Simulation summary

compound  symmetry  system  theory  result  measured
HfZrAu2  P4mm  -  DFT (r2SCAN)  resistivity times mean free path, ρλ (in the basal plane) 12.76 10⁻¹⁶ Ω m²; resistivity times mean free path, ρλ (along c) 21.51 10⁻¹⁶ Ω m²  -
tetragonal Ag1 Cu2 Ni1  #99  -  DFT (r2SCAN)  resistivity times mean free path, ρλ (in the basal plane) 8.533 10⁻¹⁶ Ω m²; resistivity times mean free path, ρλ (along c) 9.790 10⁻¹⁶ Ω m²  -
rhombohedral Ge1 Sc2 Zn3  #166  -  DFT-PBEsol  resistivity times mean free path, ρλ (in the basal plane) 12.30 10⁻¹⁶ Ω m²; resistivity times mean free path, ρλ (along c) 14.97 10⁻¹⁶ Ω m²; Poisson's ratio (Hill average) 0.253; longitudinal speed of sound in a polycrystal 5.289 km/s; transverse speed of sound in a polycrystal 3.042 km/s; elastic Debye temperature 396.5 K  -
rock-salt ZrN  Fm-3m  -3% uniaxial strain along [111]  DFT-PBEsol  resistivity times mean free path, ρλ (in the basal plane) 6.765 10⁻¹⁶ Ω m²; resistivity times mean free path, ρλ (along c) 6.814 10⁻¹⁶ Ω m²; energy relative to the unstrained cell 11.18 meV/atom; uniaxial stress, positive in tension -9.915 GPa  -
NbCuZn2  P4/mmm  -  DFT (r2SCAN)  resistivity times mean free path, ρλ (in the basal plane) 8.731 10⁻¹⁶ Ω m²; resistivity times mean free path, ρλ (along c) 17.88 10⁻¹⁶ Ω m²  -
rhombohedral C2 Hf1 Ta1  #166  -  DFT (r2SCAN)  resistivity times mean free path, ρλ (in the basal plane) 10.43 10⁻¹⁶ Ω m²; resistivity times mean free path, ρλ (along c) 9.884 10⁻¹⁶ Ω m²  -
tetragonal Pt3 Ru1  #123  -  DFT-PBEsol  resistivity times mean free path, ρλ (in the basal plane) 4.578 10⁻¹⁶ Ω m²; resistivity times mean free path, ρλ (along c) 7.667 10⁻¹⁶ Ω m²  -
tetragonal Ta1 V1  #129  -  DFT (r2SCAN)  resistivity times mean free path, ρλ (in the basal plane) 4.342 10⁻¹⁶ Ω m²; resistivity times mean free path, ρλ (along c) 5.452 10⁻¹⁶ Ω m²  -
hexagonal Pt1 Si1 Ta1  #186  -  DFT-PBEsol  resistivity times mean free path, ρλ (in the basal plane) 12.47 10⁻¹⁶ Ω m²; resistivity times mean free path, ρλ (along c) 15.31 10⁻¹⁶ Ω m²; Poisson's ratio (Hill average) 0.362; longitudinal speed of sound in a polycrystal 4.501 km/s; transverse speed of sound in a polycrystal 2.094 km/s; elastic Debye temperature 283.7 K  Pt1 Si1 Ta1 (Pnma): Debye temperature = 318 K (polycrystal, calorimetric, low-temperature specific heat)
tetragonal Cu1 Pt1 W1  #129  -  DFT-PBEsol  resistivity times mean free path, ρλ (in the basal plane) 9.300 10⁻¹⁶ Ω m²; resistivity times mean free path, ρλ (along c) 24.46 10⁻¹⁶ Ω m²; Poisson's ratio (Hill average) 0.321; longitudinal speed of sound in a polycrystal 4.683 km/s; transverse speed of sound in a polycrystal 2.404 km/s; elastic Debye temperature 332.6 K  -
hcp Mg  #194  -  DFT-PBEsol  resistivity times mean free path, ρλ (in the basal plane) 9.557 10⁻¹⁶ Ω m²; resistivity times mean free path, ρλ (along c) 9.204 10⁻¹⁶ Ω m²  -
TaIrRhIn  I-4m2  -  DFT-PBEsol  resistivity times mean free path, ρλ (in the basal plane) 47.65 10⁻¹⁶ Ω m²; resistivity times mean free path, ρλ (along c) 15.45 10⁻¹⁶ Ω m²; Poisson's ratio (Hill average) 0.331; longitudinal speed of sound in a polycrystal 4.858 km/s; transverse speed of sound in a polycrystal 2.441 km/s; elastic Debye temperature 324.5 K  -
Ti2NbMg  P4/mmm  on the lattice of Ti2NbIn  DFT (r2SCAN)  resistivity times mean free path, ρλ (in the basal plane) 8.923 10⁻¹⁶ Ω m²; resistivity times mean free path, ρλ (along c) 11.57 10⁻¹⁶ Ω m²  -
hexagonal N1 Sc2  #186  -  DFT-PBEsol  resistivity times mean free path, ρλ (in the basal plane) 12.78 10⁻¹⁶ Ω m²; resistivity times mean free path, ρλ (along c) 23.75 10⁻¹⁶ Ω m²; Poisson's ratio (Hill average) 0.276; longitudinal speed of sound in a polycrystal 6.968 km/s; transverse speed of sound in a polycrystal 3.877 km/s; elastic Debye temperature 513.9 K  -
tetragonal Ag1 Cu1 Sr2  #123  -  DFT (r2SCAN)  resistivity times mean free path, ρλ (in the basal plane) 11.37 10⁻¹⁶ Ω m²; resistivity times mean free path, ρλ (along c) 11.98 10⁻¹⁶ Ω m²  -
TaPt2Ag  P4/mmm  -  DFT-PBEsol  resistivity times mean free path, ρλ (in the basal plane) 11.38 10⁻¹⁶ Ω m²; resistivity times mean free path, ρλ (along c) 11.65 10⁻¹⁶ Ω m²  -
YPd2As2  P-3m1  -  DFT-PBEsol  resistivity times mean free path, ρλ (in the basal plane) 13.16 10⁻¹⁶ Ω m²; resistivity times mean free path, ρλ (along c) 14.18 10⁻¹⁶ Ω m²; Poisson's ratio (Hill average) 0.348; longitudinal speed of sound in a polycrystal 4.549 km/s; transverse speed of sound in a polycrystal 2.197 km/s; elastic Debye temperature 275.2 K  -
RuNi  P4/nmm  -  DFT (r2SCAN)  resistivity times mean free path, ρλ (in the basal plane) 3.975 10⁻¹⁶ Ω m²; resistivity times mean free path, ρλ (along c) 6.268 10⁻¹⁶ Ω m²  -
Pd  Fm-3m  +0.8% uniaxial strain along [111]  DFT (r2SCAN)  resistivity times mean free path, ρλ (in the basal plane) 4.319 10⁻¹⁶ Ω m²; resistivity times mean free path, ρλ (along c) 4.793 10⁻¹⁶ Ω m²; energy relative to the unstrained cell 0.471 meV/atom; uniaxial stress, positive in tension 1.307 GPa  -
NbNi2In  P4/mmm  -  DFT (r2SCAN)  resistivity times mean free path, ρλ (in the basal plane) 14.26 10⁻¹⁶ Ω m²; resistivity times mean free path, ρλ (along c) 10.36 10⁻¹⁶ Ω m²  -
tetragonal La3 Zn1  #123  -  DFT (r2SCAN)  resistivity times mean free path, ρλ (in the basal plane) 11.23 10⁻¹⁶ Ω m²; resistivity times mean free path, ρλ (along c) 14.59 10⁻¹⁶ Ω m²  -
tetragonal Au1 Ca1 Cu1 Si2  #119  -  DFT-PBEsol  resistivity times mean free path, ρλ (in the basal plane) 15.45 10⁻¹⁶ Ω m²; resistivity times mean free path, ρλ (along c) 12.08 10⁻¹⁶ Ω m²; Poisson's ratio (Hill average) 0.290; longitudinal speed of sound in a polycrystal 5.013 km/s; transverse speed of sound in a polycrystal 2.727 km/s; elastic Debye temperature 351.4 K  -
tetragonal Au2 Cu2 La1  #139  -  DFT-PBEsol  resistivity times mean free path, ρλ (in the basal plane) 14.64 10⁻¹⁶ Ω m²; resistivity times mean free path, ρλ (along c) 13.19 10⁻¹⁶ Ω m²; Poisson's ratio (Hill average) 0.448; longitudinal speed of sound in a polycrystal 3.271 km/s; transverse speed of sound in a polycrystal 1.007 km/s; elastic Debye temperature 127.6 K  -
rhombohedral Ba1 Cu1 Mg2  #160  fixed BaMg₂Au cell  DFT (r2SCAN)  resistivity times mean free path, ρλ (in the basal plane) 13.76 10⁻¹⁶ Ω m²; resistivity times mean free path, ρλ (along c) 23.01 10⁻¹⁶ Ω m²  -